Computed values

| formula | space group | case | observed | method | remark | volume per atom [Å³ per atom] |
|---|---|---|---|---|---|---|
| B2MoO6Sn | R-3 | - | - | DFT-r2SCAN | - | 11.5 |
| ZrSi4C4Sn | Cm | - | - | DFT-PBEsol | - | 13.7 |
| CuGaMg2Se4 | C2 | - | - | DFT-PBEsol | - | 23.7 |
| Ag5Cr | Cmmm | ferromagnetic alignment | - | DFT (LDA) | - | 15.8 |
| Ta4Ni | I4/m | - | - | DFT-PBEsol | - | 16.4 |
| Pb2S4Si | Ama2 | - | Pb2S4Si (P21/c): volume 24.43 Å³/atom (diffraction) | DFT-r2SCAN | - | 24.9 |
| Al3La2Zn5 | P-4m2 | - | - | PET-OMat-S (machine-learned potential) | - | 20.2 |
| CNTi2 | C2/m | -3% uniaxial deformation along [100] | - | DFT-r2SCAN | - | 9.7 |
| AsC2V4Zn | P-6m2 | -0.75% uniaxial deformation along [11-20] | - | PET-MAD-S 1.6 (machine-learned potential) | - | 11.7 |
| β-cristobalite O2Si | I-42d | - | O2Si (P3121): volume 12.56 Å³/atom (diffraction) | DFT-r2SCAN | - | 15.0 |
| Au2SnSb | P4/mmm | +0.8% uniaxial strain along [110] | - | DFT-PBEsol | - | 22.7 |
| S8TaTiVW | P2/m | - | - | r2SCAN+D3(BJ) | - | 18.6 |
| InPt2Pu2 | P4/mbm | - | - | PET-OMat-S (machine-learned potential) | not the ground state | 22.6 |
| Co2FeNiPt4 | P2/m | under biaxial strain of +0.5% in the (100) plane | - | EAM (force field) | - | 12.8 |
| CoTi2S4 | C2/m | - | - | DFT-PBEsol | - | 14.8 |
| Ge4NbNi4W3 | Pm | under biaxial strain of -0.75% in the (001) plane | - | SevenNet-l3i5 (machine-learned potential) | - | 13.8 |